Benchmark for CeRu2P2 (I4/mmm)

Lattice constant a. Calculations give 4.054 Å with DFT-r2SCAN and 4.023 Å with DFT-PBEsol. Experiment gives 4.042 Å.

Lattice constant c. Calculations give 9.642 Å with DFT-PBEsol and 9.741 Å with DFT-r2SCAN. In the lab it is 10.134 Å.